Calculated properties

Formula; Symmetry; Case; Theory; Remark; Result; measured
Sc2CdHgIn2C4; P-4m2; SL with (m, n) = (1, 1); DFT-HSE06; -; calculated E_gap 0.9 eV; -
GaB2N3; P3m1; -; DFT-r2SCAN; -; calculated E_gap 3.2 eV; -
WTe2; -; nanosheet, bilayer, one layer rotated by 180°, Te directly above W; DFT-r2SCAN; -; IP 4.8 eV; -
fluorite-type CoSi2; Fm-3m; -; DFT-PBE; -; atomic volume 13 Å3/atom; volume 12.87 Å³/atom (diffraction)
SbGaSe2S; -; nanosheet, bilayer, one layer rotated by 180°, Se directly above Sb; PBE+D3; doubtful: it includes the strain energy of another functional's geometry; bilayer E_bind per unit area 0.300 J/m2; -
Mg3In3SiGe; Pm; SL with (m, n) = (1, 1); PET-MAD-S 1.6 (machine-learned potential); -; formation energy 0.0 eV per atom; -
Ta2Nb2C2TeS; Pmm2; 1 + 1 superlattice; DFT-r2SCAN; -; density of states N(E) averaged over approximately EF ± 0.4 eV 0.343 states/eV per atom; -
GeS2; Ibam; -; RPBE+D3; doubtful: it includes the strain energy of another functional's geometry; formation energy -0.4 eV per atom; GeS2 (phase not stated): formation enthalpy -125.4 kJ/mol (298 K)